At the DFT-HSE06 level, BaIr2BAs in I4mm shows a theoretical band gap of 0.00 eV. At the DFT-r2SCAN level, TaSn₂Al₃Ca₃O₁₄ in P321, trigonal shows a theoretical band gap of 3.67 eV. According to SOGGA, CaAg6Ge2 in P4/mmm (+1% biaxial strain in the (001) plane) has a theoretical band gap of 0.00 eV. When C24H56BiI9N4 (P-1) is measured, the optical gap is 1.58 eV (absorption onset). At the DFT-PBEsol level, C₂₄H₅₆BiI₉N₄ in P1̄, triclinic (remark: doubtful: the cell isn't fully relaxed) shows a theoretical band gap of 2.12 eV. At the HSEsol level, Al₅Zn₃Sr₂ in P4̄m2, tetragonal shows a theoretical band gap of 0.00 eV. According to vdW-DF-cx, Zn₂Ag₂Sr₃P₄ in P3̄m1, trigonal ((101̄0) biaxial strain, ε = -1.2%) has a theoretical band gap of 0.00 eV. According to TM, Ni₃MgLi₂H₉ in P3̄m1, trigonal ((0001) biaxial strain, ε = -1.5%) has a theoretical band gap of 0.00 eV. According to MS1, CuMnYSb₂ in I4̄m2, tetragonal (remark: not the ground state) has a theoretical band gap of 0.00 eV. Experiment gives Al2Ru (Fddd) a band gap of 0.3 eV (polycrystal, 95% dense, Arrhenius fit of resistivity above 500 K). According to DFT-HSE06, Al₂Ru in Fm3̄m, cubic has a theoretical band gap of 0.00 eV. At the DFT-r2SCAN level, LiNbRhAl in F-43m shows a theoretical band gap of 0.29 eV. According to MGGAC, Pt₄Hf₃ in I4/mmm, tetragonal has a theoretical band gap of 0.00 eV. According to DFT-PBEsol, PtFeP₆ in C2/m, monoclinic has a theoretical band gap of 0.00 eV. At the HSE06+D3(BJ) level, C2H6Br5SeTa in Cmc21 (on the lattice of C2H6Cl5SeTa) shows a theoretical band gap of 2.80 eV. According to AK13, Pb₂SrTe₂Se in Immm, orthorhombic has a theoretical band gap of 1.95 eV. At the DFT-HSE06 level, MoWNbTa in P4/nmm, tetragonal shows a theoretical band gap of 0.00 eV. According to DD-r2SCANH, C₆H₁₀N₂O₄ in Ibam, orthorhombic has a theoretical band gap of 3.69 eV.